DFT results

RuV₅Si₂ (P4̄m2) by LDA (remark: doubtful: it includes the strain energy of another functional's geometry) -> heat of formation -0.6 eV per atom
In₂CuAgAu₂ (P4̄m2) by r2SCAN+SOC -> heat of formation -0.1 eV per atom
BiAuCsRb (Ama2) by HSE06 -> heat of formation -0.5 eV per atom
WNb₂ZrS₈ (P3m1) by vdW-DF-cx (remark: doubtful: it includes the strain energy of another functional's geometry) -> heat of formation -1.3 eV per atom
PbSn₃In₄ (C222) by PBEsol -> heat of formation 0.0 eV per atom
Mn2AlIn3 (Fmmm) by PET-OMat-S (machine-learned potential) -> heat of formation 0.1 eV per atom
Al₃NiIr₂Ti₃ (P6̄2m) by r2SCAN+rVV10 -> heat of formation -0.8 eV per atom
Ca2MgBiAs (Cmc21) by LDA -> heat of formation -1.0 eV per atom
TiO₃ (R3̄m) by PBEsol -> heat of formation -1.7 eV per atom
Co₄Mn₃Ge₂ (P3̄m1) by HSE06 (remark: doubtful) -> heat of formation -0.2 eV per atom
D0c AlPt₃ by LDA+SOC -> heat of formation -0.7 eV per atom; vs lab value: AlPt3 (P4/mbm): formation enthalpy -280 kJ/mol (quoted from the de Boer 1988 and Pretorius 1991 compilations)
Mg3S2Se (Immm) by LDA -> heat of formation -1.4 eV per atom
ordered Sn₀.₅Ge₀.₁₂₅Si₀.₃₇₅ (R3m) by r2SCAN -> heat of formation 0.2 eV per atom
Al₂NP (R3m) by r2SCAN+SOC -> heat of formation -0.8 eV per atom
Pb7S2SeTe4 (R3m) by rev-vdW-DF2 (remark: doubtful: it includes the strain energy of another functional's geometry) -> heat of formation -0.5 eV per atom
ScAgS2 (P3m1) by HSE06 -> heat of formation -1.4 eV per atom
MgRb₂CsI₅ (Immm) by PET-OMat-S (machine-learned potential) -> heat of formation -1.5 eV per atom
Y₄Ge₂Br₃Cl (Cm) by TM (remark: doubtful: it includes the strain energy of another functional's geometry) -> heat of formation -1.7 eV per atom
Ti2N2O (I4/mmm) by SevenNet-0+D3(BJ) (machine-learned potential) -> heat of formation -2.0 eV per atom
Sc2TaRu3Si3 (Amm2) by LAK -> heat of formation -0.9 eV per atom
CuLaMg (P4/nmm) by HSE06 -> heat of formation -0.1 eV per atom
GaAgMg₂Ba (I4mm) by r2SCAN -> heat of formation -0.3 eV per atom
W₃Ta₂Ti (P2/m) by HSE06 -> heat of formation 0.0 eV per atom
Bi4As2Se3 (P-3m1) by SevenNet-l3i5+D3(BJ) (machine-learned potential) -> heat of formation -0.2 eV per atom
Zr4AlC2As (P-6m2) by PET-OMAD-S (machine-learned potential) -> heat of formation -0.9 eV per atom
GaPd₂AlSr (I4̄m2) by r2SCAN+rVV10 -> heat of formation -0.7 eV per atom
Hf3TiCN3 (Immm) by rev-vdW-DF2 (remark: doubtful: it includes the strain energy of another functional's geometry) -> heat of formation -1.8 eV per atom
NaYOsH6 (F-43m) by r2SCAN+rVV10+SOC -> heat of formation -0.6 eV per atom
Ga₂InTeSe₂ (P3m1) by r2SCAN+D3(BJ) -> heat of formation -0.6 eV per atom
Cs₄OBrI (I4mm) by HSE06 (remark: doubtful: it includes the strain energy of another functional's geometry) -> heat of formation -1.5 eV per atom
Co₄WMoHf₆ (I4/mmm) by PBEsol -> heat of formation -0.2 eV per atom
Ba₃OS₂ (P3̄m1) by PBEsol -> heat of formation -2.2 eV per atom